crystal & symmetry & theory & remark & result & lab value \\
\hline
LB4 & I4$_1$cd & DFT-PBEsol & - & unit-cell edge length a 9.468 Å; unit cell dimension c 10.551 Å & a = 9.477, c = 10.286 Å (tetragonal) \\
InZr$_2$C MAX phase & - & BEEF-vdW & - & unit-cell edge length a 3.368 Å; unit cell dimension c 15.157 Å & a = 3.34, c = 14.91 Å (MAX phase) \\
delta-CsPbI3 & Pnma & revPBE+D3 & - & unit-cell edge length a 10.517 Å; b-axis lattice constant 4.768 Å; unit cell dimension c 17.926 Å & a = 10.45, b = 4.796, c = 17.76 Å (295 K, diffraction, on the paper's own axes) \\
Ba2V4Te3O18 & C2/c & HSEsol & - & unit-cell edge length a 19.693 Å; b-axis lattice constant 5.616 Å; unit cell dimension c 14.689 Å; angle between the a and c axes 99.13 deg & - \\
rock-salt zirconium(IV) carbide & Fm-3m & DFT-PBEsol & - & unit-cell edge length a 4.670 Å & a = 4.685 Å \\
cotunnite-type strontium dihydride & Pnma & LAK & - & unit-cell edge length a 6.405 Å; b-axis lattice constant 3.858 Å; unit cell dimension c 7.379 Å & a = 6.361, b = 3.857, c = 7.303 Å (293 K, diffraction, on the paper's own axes) \\
AlO(OH) & Pmn21 & rVV10 & - & unit-cell edge length a 2.871 Å; b-axis lattice constant 4.287 Å; unit cell dimension c 4.788 Å & a = 2.83 Å (single crystal, 295 K, single-crystal X-ray diffraction, on the paper's own axes) \\
wolframite-type manganese(II) molybdate & - & DFT-r2SCAN & - & unit-cell edge length a 4.738 Å; b-axis lattice constant 5.726 Å; unit cell dimension c 4.943 Å; angle between the a and c axes 90.55 deg & - \\
Nb$_2$Mn$_4$O$_9$ & P-3c1 & r2SCAN+U & - & unit-cell edge length a 5.321 Å; unit cell dimension c 14.316 Å & a = 5.324, c = 14.322 Å (powder, 295 K, X-ray diffraction) \\
chalcopyrite copper aluminium ditelluride & - & HSEsol & - & unit-cell edge length a 6.006 Å; unit cell dimension c 11.895 Å & a = 5.976, c = 11.8 Å (chalcopyrite, 298 K) \\
Mn2Al3Si3O11(OH)3 & P21/m & DFT-r2SCAN & - & unit-cell edge length a 8.644 Å; b-axis lattice constant 5.746 Å; unit cell dimension c 9.684 Å; angle between the a and c axes 109.17 deg & - \\
rock-salt lanthanum monophosphide & Fm-3m & DFT-r2SCAN & - & unit-cell edge length a 6.071 Å & a = 6.02 Å (cubic) \\
rock-salt tantalum(III) nitride & - & revTPSS & - & unit-cell edge length a 4.391 Å & a = 4.33 Å (cubic) \\
Ag$_8$GeS$_6$ & Pna2$_1$ & vdW-DF3-opt2 & it relaxed far from the starting structure & unit-cell edge length a 15.118 Å; b-axis lattice constant 7.428 Å; unit cell dimension c 10.565 Å & a = 15.147, b = 7.47, c = 10.585 Å (298 K, powder XRD, on the paper's own axes) \\
Cu2ZnSnS4 & I-4 & HSE06+D3 & - & unit-cell edge length a 5.373 Å; unit cell dimension c 10.734 Å & a = 5.433, c = 10.837 Å (kesterite, 298 K, powder XRD) \\
praseodymium dihydride & Fm-3m & vdW-DF2 & - & unit-cell edge length a 5.664 Å & a = 5.518 Å (β (fluorite), 300 K) \\
indium monoarsenide & - & AM05 & - & unit-cell edge length a 6.100 Å & a = 6.058 Å (cubic) \\
Tl2SnS3 & C2/m & HSEsol & - & unit-cell edge length a 23.176 Å; b-axis lattice constant 3.816 Å; unit cell dimension c 7.337 Å; angle between the a and c axes 91.97 deg & - \\
chalcopyrite AgAlSe2 & I-42d & B3LYP & - & unit-cell edge length a 6.101 Å; unit cell dimension c 11.150 Å & a = 5.968 Å \\
zirconium dodecaboride & Fm-3m & PBE0 & - & unit-cell edge length a 7.367 Å & a = 7.408 Å \\
indium sesquitelluride & Imm2 & LAK & - & unit-cell edge length a 4.514 Å; b-axis lattice constant 13.590 Å; unit cell dimension c 6.481 Å & - \\
galena (lead monosulfide) & - & DFT (LDA) & - & unit-cell edge length a 5.843 Å & a = 5.934 Å (galena) \\
BiBa$_6$B$_3$S$_{12}$ & P2$_1$/c & r2SCAN-L & - & unit-cell edge length a 12.954 Å; b-axis lattice constant 21.153 Å; unit cell dimension c 8.457 Å; angle between the a and c axes 101.83 deg & - \\
orthorhombic silicon(IV) selenide & - & rVV10 & - & unit-cell edge length a 5.942 Å; b-axis lattice constant 9.583 Å; unit cell dimension c 5.948 Å & a = 5.76, b = 6.03, c = 9.76 Å (diffraction, on the paper's own axes) \\
CuSe$_3$Br & Pmna & MS2 & - & unit-cell edge length a 14.308 Å; b-axis lattice constant 4.857 Å; unit cell dimension c 7.516 Å & a = 14.363, b = 4.488, c = 7.696 Å (diffraction, on the paper's own axes) \\
fcc calcium metal & Fm-3m & RPBE & - & unit-cell edge length a 5.622 Å & a = 5.58 Å \\
Co$_3$CeB$_2$ & P6/mmm & r2SCAN+D4 & - & unit-cell edge length a 5.107 Å; unit cell dimension c 2.888 Å & a = 5.058 Å (298 K) \\
Ag$_2$KPS$_4$ & I-42m & vdW-DF-cx & - & unit-cell edge length a 6.594 Å; unit cell dimension c 8.061 Å & a = 6.598, c = 8.155 Å (single crystal, 293 K, single-crystal X-ray diffraction) \\
In$_2$La$_2$BaS$_7$ & Pbam & SCAN & - & unit-cell edge length a 11.658 Å; b-axis lattice constant 12.486 Å; unit cell dimension c 4.082 Å & - \\
bcc elemental iron & Im-3m & OFR2 & - & unit-cell edge length a 2.797 Å & a = 2.87 Å (approximate) \\
PbTl$_4$Te$_3$ & I4/mcm & AM05 & - & unit-cell edge length a 8.806 Å; unit cell dimension c 13.127 Å & a = 8.841, c = 13.056 Å (tetragonal, X-ray diffraction) \\
aluminium antimonide & - & r2SCAN0 & - & unit-cell edge length a 6.146 Å & a = 6.15 Å \\